Calculated properties

Q: What does PET-OMat-S (machine-learned potential) give for L12 TiCo3 (space group Pm-3m)?
A: The volume is 11 Å³/atom.
Experiment gives TiCo3 (Pm-3m) a volume of 11.38 Å³/atom (diffraction).

Task: estimate the rVV10 result for NbO2At (space group Cmcm).
Answer: volume 20 Å³/atom